First-principles data

rev-vdW-DF2 predicts that Nb3TeI7 (space group #156) has an average volume per atom of 32 Å³ per atom.
r2SCAN gives Hg3Sn2S2Te3 (space group #160) an average volume per atom of 26 Å³ per atom.
MACE-MPA-0 (machine-learned potential) gives PbGeAs2 (space group I-42d) (remark: doubtful: it relaxed to a cell whose proportions differ from the given one's by over 8%) an average volume per atom of 28 Å³ per atom.
In experiments on unstrained Ca2GeO4 (Pnma), the volume is 14.46 Å³/atom (295 K, diffraction). vdW-DF-cx gives K2NiF4-type dicalcium germanate (+0.5% strain applied along the [110] axis) an average volume per atom of 12 Å³ per atom.
r2SCAN+rVV10 gives Ti3TaMn4 (space group #12) an average volume per atom of 13 Å³ per atom.
OFR2 predicts that TiMoGe (space group Pnma) (at 7.5 GPa) has an average volume per atom of 15 Å³ per atom.
PET-OMat-S (machine-learned potential) predicts that Ge3Sn8C (space group #156) (biaxial ε∥ = +1.5%, (0001) plane) has an average volume per atom of 31 Å³ per atom.
PBEsol gives CaNiSi3 (space group Cmmm) an average volume per atom of 16 Å³ per atom.
PBEsol predicts that ditantalum silicide (Ta2Si) (space group #140) has an average volume per atom of 16 Å³ per atom.
LDA gives PdTeI2 (space group #11) (remark: doubtful: this method may have relaxed the cell to another structure than the given one) an average volume per atom of 29 Å³ per atom.
When unstrained CsBrF6 (R-3) is measured, the volume is 17.48 Å³/atom (diffraction). r2SCAN gives cesium hexafluorobromate(V) (CsBrF6) (space group #166) (-1.5% strain applied along the [0001] axis) an average volume per atom of 18 Å³ per atom.
PBEsol gives La3Ni2Sn7 (space group #65) an average volume per atom of 24 Å³ per atom.
HSE06 gives Mg2HfGeO6 (space group #146) (R3 site ordering, fraction of unlike pairs = 23%) an average volume per atom of 11 Å³ per atom.
PBEsol gives Ni3PO7 (space group R3m) (remark: not the ground state; doubtful) an average volume per atom of 10 Å³ per atom.
PBE0 gives K2HgSiTe4 (space group #121) (+1.5% strain applied along the [001] axis) an average volume per atom of 34 Å³ per atom.
r2SCAN predicts that Ge2Si11C (space group #44) has an average volume per atom of 19 Å³ per atom.
LDA gives BaYCu2Pb2 (space group P-3m1) an average volume per atom of 25 Å³ per atom.
PBEsol gives Pd2Se3 (space group #148) an average volume per atom of 20 Å³ per atom.
GFN1-xTB (tight binding) predicts that Ir7Cd (space group #225) has an average volume per atom of 16 Å³ per atom.
r2SCAN gives Pt3Cu4 (space group R3m) (-2% biaxial strain in the (0001) plane) an average volume per atom of 13 Å³ per atom.
PET-MAD-S 1.6 (machine-learned potential) gives HfPd9Ga2 (space group #123) an average volume per atom of 15 Å³ per atom.
HSE06 predicts that Bi2Pb2O7 (space group #227) has an average volume per atom of 15 Å³ per atom.
r2SCAN predicts that Sr3PbCu2O6 (space group #1) (ordered C2 structure) has an average volume per atom of 15 Å³ per atom.
rev-vdW-DF2 gives Nb5Te2 (space group #139) (biaxial ε∥ = +2%, (001) plane) an average volume per atom of 21 Å³ per atom.
SevenNet-0 (machine-learned potential) predicts that RuCo6Ni (space group #123) has an average volume per atom of 11 Å³ per atom.
HSE12s+SOC predicts that Ta3W (space group Immm) has an average volume per atom of 17 Å³ per atom.
TM gives Ti3HfC4 (space group #65) (biaxial ε∥ = -2%, (001) plane) an average volume per atom of 10 Å³ per atom.
revTPSS gives Pb2ZrTiO6 (space group P4/mmm) an average volume per atom of 13 Å³ per atom.
PET-OMat-S (machine-learned potential) predicts that CrInO4 (space group #164) has an average volume per atom of 17 Å³ per atom.
r2SCAN gives VNiSi (space group Pnma) an average volume per atom of 12 Å³ per atom.
In experiments on Ni3Sn (Pm-3m), the volume is 13.03 Å³/atom (diffraction). r2SCAN gives L12 Ni3Sn an average volume per atom of 13 Å³ per atom.
GAM gives Co3CuIn2 (space group #156) (at p = 4.5 GPa) an average volume per atom of 15 Å³ per atom.